Calculated properties

PBEsol run on Ga₃Ag₄MgSr₂ (P4̄m2, no. 115), point defect Mg_{Ga}× (5-fold site), vs. pure elements, 30 atoms/cell finished: defect formation energy = 0.54 eV
HSE12s run on NiCa₂ (Pnma, no. 62) finished: calculated band gap = 0.00 eV
PBEsol run on NiAs-type IrSb finished: volume = 19.3 Å^3/atom
HISS run on ordered K₀.₅Na₀.₅TlO(010) surface (Cm, no. 8), t_film = 7.1 Å finished: E_vac − E_CBM = 2.01 eV
PBE0 run on Ag2MnF6 (C2/m), O substituting for F (site 2 of 2), 16.7% O finished: total spin moment per cell = 2 μB, largest single-site spin moment (m_max) = 2.834 μB
PBEsol run on Al₂Pt₂Ba (Cmme, no. 67) finished: DOS near EF (about ±0.4 eV) = 0.567 states/eV per atom
PBEsol run on Ag₅Pt₇(100) surface (P2/m, no. 10), t_film = 11.9 Å finished: calculated band gap = 0.00 eV
vdW-DF-cx run on Al₃Ag₂Ca₂ (C2/m, no. 12) finished: DOS near EF (about ±0.4 eV) = 0.493 states/eV per atom
HSE06 run on hexagonal FeGe (P6/mmm), (10-11) surface, 4.8 Å film finished: calculated band gap = 0.00 eV [expt.: bulk FeGe (hexagonal kagome (CoSn type), P6/mmm): band gap 0 eV (metallic, no gap)]
r2SCAN run on Ga₂ZnMn (P4/mmm, no. 123), point defect Cu_{Zn}, site fraction 1/8 finished: substitution energy = -0.20 eV
HSE06 run on GaKSe₂(001) surface (C2/c, no. 15), t_film = 21.4 Å finished: calculated band gap = 3.41 eV
HSE12s run on Ir₃Ti₄(101̄0) surface (P6₃/m, no. 176), t_film = 12.9 Å finished: vacuum work function = 3.73 eV
r2SCAN run on Al₅Zn₂Sr (Immm, no. 71) finished: length of lattice vector a = 4.205 angstrom, lattice constant b = 7.281 angstrom, cell length c = 9.995 angstrom
r2SCAN+D3(BJ) run on In2TeSe (R-3m), neutral In vacancy, 28-atom cell, from the pure elements (remark: doubtful: it includes the strain energy of another functional's geometry) finished: defect formation energy = 0.18 eV
PBEsol run on Ba2CoAgN (P4/mmm), Fe substituting for Co, 1 in 6 (remark: doubtful) finished: DOS near EF (about ±0.4 eV) = 0.524 states/eV per atom, spin polarization near the Fermi level = -7.89 %, total spin moment per cell = 0.526 μB, largest single-site spin moment (m_max) = 1.099 μB
r2SCAN run on In3VO4 (Imm2) finished: harmonic average of the effective mass of holes over crystal directions = 0.389 mₑ
r2SCAN run on Pt₇ZnSc₄ (Imm2, no. 44), middle impurity pair finished: minimum distance between the two zinc atoms = 4.001 angstrom
SevenNet-0 (machine-learned potential) run on Co5Ag3 (Imm2) finished: lowest zone-center optical phonon frequency (negative if imaginary) = 48.50 cm⁻¹
HSE12s run on Ni₂Pd₈Fe (C2/m, no. 12) (remark: doubtful: the cells may be in different spin or electronic states, so their differences needn't come from the stated change) finished: magnetization M = 0.75 μB per atom
PBEsol run on ordered Al₀.₅In₀.₅Bi₂Se₄ (P2/m, no. 10) finished: volume = 25.9 Å^3/atom
PET-OMAD-S (machine-learned potential) run on Zr2WVC4 (R3m), (11-20) surface, 7.9 Å film finished: γ_surf = 3.06 J/m²
HISS run on Mg5Pt2 (C2/c), (001) surface, 11.2 Å film finished: vacuum work function = 3.85 eV
HSE06 run on RbNa2ReO4 (I-4) finished: calculated band gap = 3.23 eV
r2SCAN run on L12 titanium trialuminide (Pm3̄m, no. 221), point defect W_{Ti}, 25% W doping finished: length of lattice vector a = 3.941 angstrom, ⟨d⟩ from the doped site to its 12 NNs = 2.795 angstrom, change in average atomic volume = -1.116 %
HSE06 run on ZnAuRh₂Ba₄ (P6̄m2, no. 187), point defect V_{Au}×, vs. pure elements, 32 atoms/cell (remark: doubtful: it includes the strain energy of another functional's geometry) finished: defect formation energy = 1.07 eV
PBEsol run on TaTiC₂ (I4₁/amd, no. 141) finished: DOS near EF (about ±0.4 eV) = 0.279 states/eV per atom
HSE06 run on LaSc5Zn4 (P4/mmm), (110) surface, 7.0 Å film finished: calculated band gap = 0.00 eV
HSE06+D3 run on In2S2Se (R-3m) finished: volume = 23.6 Å^3/atom
PBEsol run on Li2HgSiSe4 (I-42m), (100) surface, 5.7 Å film finished: E_vac − E_CBM = 3.95 eV
rVV10 run on Mn₂GeI₆ (P3̄1m, no. 162), sheet, 2-layer (remark: not the ground state) finished: E_vac − E_CBM = 4.23 eV
HSE06 run on TiHfMnIn₂S₆ (C2, no. 5) finished: magnetization M = 0.45 μB per atom
AM05 run on SnCdGe₂O₇ (Imma, no. 74) finished: calculated maximum gap around the Fermi energy = 0.799 eV, calculated energy gap between occupied and unoccupied states = 0.799 eV